At the r²SCAN level, Co3TaB2 [Imma] shows a plasma frequency ω_p of 2.91 eV, an RMS Fermi velocity of 2.53 ×10⁵ m/s, a bulk resistivity × electron mean free path of 16.2 ×10⁻¹⁶ Ω m², a minimum unscreened plasma frequency of 1.80 eV, a plasma frequency along the direction where it is highest of 4.10 eV and a ρ_0λ along the best axis of 8.83 ×10⁻¹⁶ Ω m².

At the r2SCAN+rVV10 level, Bi3B5O12 [Pnma] shows a V/N of 11.6 Å³ per atom. Measurements on it find a volume of 11.72 Å³/atom (diffraction).

At the r²SCAN level, PtEuH6 [R-3m] shows an interband imaginary permittivity ε″ at 3 eV of 0.63 and an interband imaginary permittivity ε″ at 5 eV of 5.4.

At the r²SCAN level, Zn2Rh5U [I4/mmm] shows an electric field gradient (EFG) V_zz at zinc nuclei of -0.87 ×10²¹ V/m², a zinc electric field gradient (EFG) asymmetry parameter of 0.00, an abs(C_Q) for Zn of 2.57 MHz and a highest nuclear quadrupole resonance frequency of zinc of 0.770 MHz.